First-principles data

[SevenNet-l3i5 (machine-learned potential)] VMo2N3 (vanadium molybdenum nitride) (R32, no. 155): K_0 = 321 GPa
[HSE06@PBE] In2AlPAs2 (Cm, no. 8), pressure: 3 GPa: calculated E_g = 1.8 eV
[WC] Pd-Co-Sn compound Pd2Co7Sn3 (P3m1, no. 156) (remark: doubtful: it includes the strain energy of another functional's geometry): heat of formation = 0.1 eV/atom
[GFN1-xTB (tight binding)] ordered In0.5Ga0.5P0.5As0.5 (P3m1, no. 156), under biaxial strain of +2.4% in the (0001) plane: softest optical mode frequency at q = 0 (negative if unstable) = 41.85 cm^-1
[DFT-PBE] ordered PbZr0.5Ti0.5O3 (Amm2, no. 38), (001) biaxial strain, ε_∥ = -2.25%, ε_⊥ = 0 (remark: doubtful): effective mass of electrons = 0.33 m_e
[vdW-DF] ordered FeS0.75Te0.25 (P4mm, no. 99), under biaxial strain of +2% in the (001) plane (remark: doubtful): calculated E_g = 0.0 eV
[DFT (LDA)] NiO (nickelous oxide) (P42/mmc, no. 131): softest optical mode frequency at q = 0 (negative if unstable) = 224.5 cm^-1
[DFT-PBE] Mn-Fe compound MnFe3 (P-6m2, no. 187) (remark: doubtful): mean Fermi velocity ⟨v_F⟩ = 3.308 10⁵ m/s
[PET-OMat-S (machine-learned potential)] GaBN2 (R3m, no. 160), pressure: 20 GPa: softest optical mode frequency at q = 0 (negative if unstable) = 259.6 cm^-1
[PBE+D3(BJ)] ordered MoSe1.5Te0.5 (Pmm2, no. 25), under biaxial strain of -2.25% in the (010) plane: mean atomic volume = 20 Å³/atom
[DFT (LDA)] Hf3SnS8 (hafnium tin sulfide) (P-3m1, no. 164), under biaxial strain of +3% in the (0001) plane: calculated E_g = 0.7 eV
[WC] double perovskite Ba2ZnOsO6, pressure: 3 GPa: magnetic moment = 0.2 μB/atom
[DFT-HSE06] MgZrTiO5 (magnesium zirconium titanium oxide) (Amm2, no. 38), [100]–[010] shear strain: +1.5%: calculated direct band gap = 4.871 eV
[DFT-PBE] RbLuSe2 (rubidium lutetium selenide) (R-3m, no. 166), +3% [0001] uniaxial strain: average transverse strain = -0.588 %
[PBE+D3(BJ)] ordered WS1.25Se0.75 (Pm, no. 6), 45% unlike-species pairs, Pm ordering: heat of formation = -0.8 eV/atom
[PET-OMat-S (machine-learned potential)] Mo-Fe-In compound MoFeIn (I4mm, no. 107): c44 = 73.46 GPa, Poisson's ratio ν_H in the Hill approximation = 0.304, polycrystalline P-wave velocity = 4.795 km s⁻¹, transverse wave speed c_T in a polycrystalline solid = 2.543 km s⁻¹, θ_D from the mean sound velocity = 335.9 K
[LDA+U] TlAgNiF4 (thallium silver nickel fluoride) (I4mm, no. 107), lattice parameters set to TlNaNiF4 values: magnetic moment = 0.3 μB/atom
[DFT (LDA)] Ru-Co compound RuCo (Cmmm, no. 65): mean atomic volume = 12 Å³/atom
[DFT-PBEsol] Ba3O2Se (P-3m1, no. 164): θ_D from the mean sound velocity = 256.1 K
[DFT-PBE] TaWC2 (tantalum tungsten carbide) (R-3m, no. 166), +2.4% [1-100] uniaxial strain: average transverse strain = -0.656 %
[DFT-PBE] BAlN2 (P-6m2, no. 187) (remark: without LO-TO splitting): highest-frequency Γ mode without LO–TO splitting = 1189 cm^-1
[DFT-PBEsol] ZrGeO4 (zirconium orthogermanate) (P4/nbm, no. 125): heat of formation = -2.6 eV/atom
[rev-vdW-DF2] NiVN2Br2 (P-6m2, no. 187): average DOS within approximately ±0.2 eV of the Fermi level = 0.852 states/eV per atom, spin polarisation near the Fermi level = -14.54 %, maximum local spin moment = 1.172 Bohr magnetons
[DFT-PBE] ScLuAl2O6 (scandium lutetium aluminum oxide) (P-3m1, no. 164), lattice parameters set to YLuAl2O6 values: nearest-neighbor distance averaged over all atoms = 1.956 Å, average distance from the Sc site to its 6 nearest neighbors = 2.200 Å
[DFT (LDA)] ordered WS0.25Se1.75 (Cm, no. 8), +3% [100] uniaxial strain: E_strain = 3.034 meV per atom, axial stress under uniaxial loading (tensile positive) = 1.460 GPa
[MACE-MPA-0 (machine-learned potential)] BeCdNI (P3m1, no. 156), pressure: 5 GPa: mean atomic volume = 20 Å³/atom
[DFT-PBE] Hf4Ni7Ge6 (hafnium nickel germanide) (Im-3m, no. 229): calculated density = 10.46 g cm⁻³, nearest-neighbor distance averaged over all atoms = 2.543 Å, unit-cell parameter a = 7.913 Å, average Ni-site bond length (first coordination sphere) = 2.468 Å
[DFT-PBEsol] W-Mo compound W6Mo (Fmmm, no. 69): longest W–X distance (X = first-shell neighbor) = 2.735 Å
[DFT-PBEsol] WP2 (tungsten diphosphide) (C2/m, no. 12), +3% [010] uniaxial strain: unit-cell parameter a = 8.443 Å, b lattice parameter = 3.244 Å, c-axis length = 7.397 Å, calculated density = 9.242 g cm⁻³, nearest-neighbor distance averaged over all atoms = 2.385 Å, shortest P nearest-neighbour distance = 2.194 Å; vs observed: WP2 (alpha, monoclinic OsGe2-type, C2/m): a = 8.49, b = 3.162, c = 7.456 Å (single crystal, single-crystal X-ray diffraction, on the paper's own axes); unstrained WP2 (α, C2/m): density 9.3 g/cm³
[LAK] CdGeAs4P2 (P-6m2, no. 187), pressure: 6 GPa: average DOS within approximately ±0.2 eV of the Fermi level = 0.269 states/eV per atom
[HSE06@PBE] LuSi2TaO8 (I-4, no. 82), under biaxial strain of -1.2% in the (001) plane: calculated E_g = 5.5 eV
[PBE+U] GaVO4 (P3121): magnetic moment = 0.0 μB/atom